First-principles data

Ni8Zn3In3Sn10 (R3m, #160)
functional: r2SCAN
shear modulus: 41 GPa
Young's modulus: 108 GPa

CoTe3 (Im-3, #204)
functional: r2SCAN+rVV10
shear modulus: 31 GPa
Young's modulus: 78 GPa

Na3BiO3 (I-43m)
functional: r2SCAN
shear modulus: 29 GPa
Young's modulus: 71 GPa

NbSb3O8 (P-1)
functional: PBEsol
shear modulus: 70 GPa
Young's modulus: 171 GPa

CuGeO3 (P-1)
functional: r2SCAN+U+rVV10
shear modulus: 47 GPa
Young's modulus: 122 GPa

RbDyTe2 (R-3m, #166)
functional: r2SCAN+rVV10
shear modulus: 20 GPa
Young's modulus: 49 GPa

Ni3MnO6 (R3, #146)
functional: r2SCAN+U
shear modulus: 108 GPa
Young's modulus: 276 GPa

GaBH4 (F-43m)
functional: r2SCAN+rVV10
shear modulus: 10 GPa
Young's modulus: 26 GPa

TiRe2FeAl2 (C2/m, #12)
functional: r2SCAN
shear modulus: 65 GPa
Young's modulus: 175 GPa

CaMgZr2N4 (R3m, #160)
functional: r2SCAN
shear modulus: 73 GPa
Young's modulus: 191 GPa

Mn2Ni3Ga (P6_3/mmc, #194)
functional: r2SCAN
shear modulus: 74 GPa
Young's modulus: 191 GPa

Nb2O5 (C2/m, #12)
functional: r2SCAN+rVV10
shear modulus: 49 GPa
Young's modulus: 128 GPa
measured: Nb2O5 (P2/m): shear modulus 58.5 GPa (polycrystal, 295 K, sonic resonance); Nb2O5 (phase not stated): Young's modulus 150 GPa (ceramic, 293 K, hot pressed, approximate)